Computed values

With r²SCAN+D4, we obtain for ZnC4N2H14Br4 [P21/c] a bulk modulus B_0 of 21 GPa.
With r²SCAN+D4, we obtain for trigonal silicon monoarsenide (SiAs) [P-3m1] an exfoliation energy normalised by in-plane area of 15.1 meV/Å^2.
Calculations on monoclinic Pt2BaP3 [P21/c] with r2SCAN meta-GGA yield a bulk modulus B_0 of 96 GPa.
Calculations on Cs8Cd7In8ReF48 [Cm] with r2SCAN meta-GGA yield a bulk modulus B_0 of 33 GPa.
With RPBE, we obtain for the (111) surface of orthorhombic Zn5Hf3 [Cmcm] an E_ads(H) from RPBE of -0.69 eV.
Calculations on monoclinic Sn4Nd2La3 [P21/c] with r²SCAN+rVV10 (remark: 4f moments left out; the magnetic order is undecided) yield a site magnetic moment (max.) of 0.13 μ_B, a μ_0M_s of 0.03 T and a modulus of the electron spin polarization P(E_F) of 24 %.
Calculations on monoclinic Ni7Si3 [C2/m] with r2SCAN meta-GGA yield a modulus of rigidity (G) of 77 GPa and a Young's modulus of elasticity of 206 GPa.
With HSE06 hybrid DFT, we obtain for monoclinic CuKTe3 [C2/c] (ISPIN = 1) a calculated direct band gap of 0.99 eV and a density ρ of 4.65 g cm⁻³.
In the lab, Fe3Ge (P63/mmc) shows a volume of 12.21 Å³/atom (diffraction). Calculations on cubic Fe3Ge [Pm-3m] with r2SCAN meta-GGA yield an average volume per atom of 12 A^3/atom.
With r2SCAN meta-GGA, we obtain for trigonal Zn2Rh3Er [P-3m1] a density ρ of 11.17 g cm⁻³, a formation energy ΔE_cp relative to the most competing phases of 0 meV atom⁻¹ and a DOS at the Fermi level of 0.52 per eV per atom.
Calculations on the (116) surface of tetragonal Al2CaSi2 [I4/mmm] with r2SCAN meta-GGA yield a work function of 3.7 eV.
With r²SCAN+rVV10, we obtain for orthorhombic lithium titanyl arsenate (LiTiO(AsO4)) [Pnma] a modulus of rigidity (G) of 56 GPa and a Young's modulus of elasticity of 143 GPa.
With DFT (PBEsol), we obtain for tetragonal Sn3Sr5 [I4/mcm] a bulk modulus B_0 of 28 GPa.
With r2SCAN meta-GGA, we obtain for the (01-15) surface of rhombohedral AlCo2Fe2 [R-3m] a r²SCAN adsorption energy E_ads of molecularly adsorbed H2 of -0.21 eV.
With the study of a defect (r²SCAN, against HSE06's band edges, with one trapped carrier's self-interaction removed), we obtain for interstitial Ga in AlTaO4 [Pbcn] a defect formation enthalpy at mid-gap E_F under the growth conditions most favourable to the defect of -0.10 eV, an energy to form the interstitial from its elemental reservoir at a mid-gap Fermi level of -0.10 eV and a defect formation energy at mid-gap on the lowest-energy site under the most favorable growth conditions of -0.10 eV.
With r2SCAN meta-GGA, we obtain for tetragonal platinum monosulfide (PtS) [P42/m] a net spin moment of 0.0 μ_B/atom.